Calculated properties

When Cl2CsCu (P1) is calculated with r²SCAN+rVV10, the ΔEf is -1.46 eV per atom.
When Na2O7Si2Zr (P-1) is calculated with HSE, the magnetic moment per atom is 0.00 μB per atom.
We ran GGA-PBE on BBa2InSe5 (Pmc2_1) and found that its ΔEf is -1.16 eV per atom.
When BrF5Mo2 (I4_1md) is calculated with a study of an altermagnet's splitting in HSE06 (with r²SCAN+U's k-mesh correction), the HSE06 mean altermagnetic band splitting is 0.053 eV.
When CaCs2O4Th (Pnnm) (element: Th) is calculated with PBEsol, harmonic, the minimum PBEsol ω_opt at Γ (< 0 if imaginary) is 36 cm-1, the highest Γ-point phonon frequency without LO-TO splitting (PBEsol) is 516 cm-1, the PBEsol-calculated frequency of the lowest-lying cell-doubling phonon (negative for an unstable mode) is 21 cm-1, the most negative phonon frequency (PBEsol, 0 if no imaginary modes) is 0 cm-1, the highest phonon frequency calculated with PBEsol is 537 cm-1 and the centroid of the PBEsol phonon density of states is 211 cm-1.
When AsHK2 (Cmcm) is calculated with r²SCAN+rVV10, the magnetic moment per atom is 0.00 μB per atom.
When AlBaH6Na (F-43m) is calculated with G0W0@r²SCAN, the calculated direct–fundamental quasiparticle gap difference (G₀W₀, electron–hole interaction neglected) is 0.51 eV.
When BiNaO2 (Cc) is calculated with HSE06+D3, the calculated direct band gap is 2.27 eV, the calculated E_gap with SO coupling is 1.99 eV, the D_calc is 7.48 g cm⁻³ and the formation energy ΔEcp relative to the most competing phases is 36 meV/atom.
When I3PS (R3m) is calculated with optB86b-vdW, the magnetic moment per atom is 0.00 μB per atom.
We ran r²SCAN+rVV10 on HgTe3Tl4 (Iba2) and found that its shear modulus is 10.7 GPa and its modulus of elasticity is 28.2 GPa.
We ran r²SCAN on MnMo2Ru4Sn (P4/mmm) and found that its volume is 14.9 Å³ per atom.
We ran r²SCAN on Ba3Nb2O9Sr (P-3m1) and found that its ΔEf is -3.18 eV per atom.
We ran r²SCAN+U on Ba2FePaO6 (Fm-3m) and found that its D_calc is 7.29 g cm⁻³ and its formation energy ΔEcp relative to the most competing phases is -18 meV/atom.
When Li4MnO3 (Cm) is calculated with r²SCAN, the ΔEf is -1.93 eV per atom.
When AlCNb2 MAX phase (P6_3/mmc) is calculated with r²SCAN+rVV10, the ΔEf is -0.60 eV per atom.
We ran r²SCAN+U on lithium chromium oxide (LiCrO2) (Fd-3m) and found that its highest magnetic moment on any atom is 2.41 μ_B, its magnetization is 0.00 T and its energy by which FM order is favored over the best competing order is -45 meV per magnetic atom. In experiments on LiCrO2 (R-3m), the ordered moment is 2.68 μB (for Cr, neutron diffraction).
When B6NiSc2 (P2/m) is calculated with GGA-PBE, the K0 is 202 GPa.
We ran r²SCAN+rVV10 on AgLuSe2 (R-3m) and found that its ΔEf is -1.33 eV per atom.
We ran a learned potential, which relaxed it where DFT didn't on Cl8CrInLi4 (I4/mmm) and found that its V (MLIP-relaxed) is 20.51 Å³ per atom, its MLIP formation energy of the MLIP-relaxed structure is -1.651 eV per atom and its ΔE_hull from MLFF-only structural relaxation is 130 meV/atom.
We ran HSE on CsInP2 (P-42_1m) and found that its calculated bandgap is 2.12 eV.
We ran r²SCAN+rVV10 on Tl2Hg3Se3S (C2) and found that its D_calc is 8.70 g cm⁻³, its formation energy ΔEcp relative to the most competing phases is 3 meV/atom and its crystal binding energy relative to isolated atoms is 2.34 eV per atom.
When CoO6Pa2 (C2/c) is calculated with r²SCAN+U, the ΔEf is -3.37 eV per atom.
When CoN3Th2 (Immm) is calculated with r²SCAN, the volume is 14.1 Å³ per atom.
We ran r²SCAN on Ti3VO8 (Cmmm) and found that its magnetic moment per atom is 0.00 μB per atom.